Compound & Space group & Case & Theory & Remark & Result & lab value \\
\hline
KAg2SbS4 & I-42m & - & mBJ & - & computed widest gap near the Fermi level 1.331 eV; computed gap between filled and empty levels 1.285 eV & - \\
Mo2S3Se & Pmn21 & - & HSE06 & - & computed widest gap near the Fermi level 1.298 eV; computed gap between filled and empty levels 1.298 eV & Mo2S3Se (alloy, P63/mmc): optical gap 1.79 eV (1 layer, photoluminescence) \\
ordered Ge0.375Si0.625 & Pmm2 & - & HSE06@PBE & - & computed widest gap near the Fermi level 0.933 eV; computed gap between filled and empty levels 0.933 eV & - \\
GeSi3O8 & Cmmm & - & mBJ & - & computed widest gap near the Fermi level 5.335 eV; computed gap between filled and empty levels 5.335 eV & - \\
Cd3ZnS3Se & Ima2 & - & HSE06 & - & computed widest gap near the Fermi level 2.042 eV; computed gap between filled and empty levels 2.042 eV & - \\
InGa2Al3N6 & P3m1 & neutral In_Al (site 1 of 3), calculated in a cell of 36 atoms & HSE06@PBE & - & computed widest gap near the Fermi level 2.155 eV; computed gap between filled and empty levels 2.155 eV & - \\
ThCN & C2/m, #12 & Ba dopant on a Th site, 1 in 8 & PBEsol & doubtful: the moment doesn't fit the electron count, so bands are partly filled on this k-mesh & computed widest gap near the Fermi level 1.635 eV; computed gap between filled and empty levels 0.000 eV & - \\
HfGeO4 & Cmmm & - & HSE06@PBE & - & computed widest gap near the Fermi level 3.188 eV; computed gap between filled and empty levels 3.188 eV & - \\
ordered Sc2Hf0.5Zr0.5O5 & Pm & - & PBEsol & - & computed widest gap near the Fermi level 4.494 eV; computed gap between filled and empty levels 4.494 eV & - \\
Si2N2O & Cmc21 & P substituting for O, 25% P & WC & - & computed widest gap near the Fermi level 3.138 eV; computed gap between filled and empty levels 0.743 eV & - \\
ordered Mg0.5Zn0.5GeO3 & R3 & - & PBE & - & computed widest gap near the Fermi level 3.025 eV; computed gap between filled and empty levels 3.025 eV & - \\
SnSSe & P-3m1 & with -0.8% equibiaxial strain parallel to (0001) in the ordered crystal's frame & PBE+D3(BJ) & - & computed widest gap near the Fermi level 0.810 eV; computed gap between filled and empty levels 0.810 eV & SnSSe (alloy, P-3m1): band gap 1.59 eV (nanostructure, diffuse reflectance) \\
SnGe2N4 & Imma & O substituting for N (next to 3 Ge and 1 Sn), 1 in 16 & PBEsol & - & computed widest gap near the Fermi level 0.350 eV; computed gap between filled and empty levels 0.000 eV & - \\
ordered CdS0.5Se0.5 & P-4m2 & neutral S_Se, 32-atom supercell at +3% (001) epitaxial strain & HSE06@PBE & - & computed widest gap near the Fermi level 1.526 eV; computed gap between filled and empty levels 1.526 eV & - \\
SnSi5 & I-4m2 & neutral Si_Sn, calculated in a cell of 30 atoms & PBE0 & - & computed widest gap near the Fermi level 1.644 eV; computed gap between filled and empty levels 1.644 eV & - \\
SiO2 & P1 & N_O (site 5 of 8), 12.5% N-doped & PBE0@PBE & - & computed widest gap near the Fermi level 3.973 eV; computed gap between filled and empty levels 2.795 eV; net spin moment of the cell 1 μB; largest spin moment on one atom 0.278 μB & undoped SiO2 (phase not stated): band gap 9.0 eV (300 K) \\
MgCdZnO3 & P3m1 & - & PBE & - & computed widest gap near the Fermi level 0.436 eV; computed gap between filled and empty levels 0.436 eV & - \\
ScInO3 & R32 & neutral v_Sc, calculated in a cell of 40 atoms & PBE & - & computed widest gap near the Fermi level 2.695 eV; computed gap between filled and empty levels 0.000 eV & - \\
InGaZnO4 & R3m & Pb_Ga, 1 in every 4 substituted & PBE+D3 & - & computed widest gap near the Fermi level 0.583 eV; computed gap between filled and empty levels 0.000 eV & undoped InGaZnO4 (R-3m): band gap 3.5 eV (single crystal) \\
TiSiO4 & C2 & - & rev-vdW-DF2 & - & computed widest gap near the Fermi level 3.890 eV; computed gap between filled and empty levels 3.890 eV & - \\
ordered Hf0.5Zr0.5GeO4 & I-4 & neutral v_O (site 1 of 2), calculated in a cell of 24 atoms & PBE & - & computed widest gap near the Fermi level 2.586 eV; computed gap between filled and empty levels 2.586 eV & - \\
GeBi2Se2Te2 & R3m & S_Se (next to 6 Bi), 1 in every 8 substituted & PBE & doubtful: the k-points may have missed a band edge, or a crossing of bands & computed widest gap near the Fermi level 0.301 eV; computed gap between filled and empty levels 0.301 eV & - \\
GaB4N3P2 & R3m & - & r2SCAN & - & computed widest gap near the Fermi level 0.330 eV; computed gap between filled and empty levels 0.330 eV & - \\
Cd2SbPS6 & - & 2D sheet & r2SCAN+D3(BJ) & - & computed widest gap near the Fermi level 1.937 eV; computed gap between filled and empty levels 1.937 eV & - \\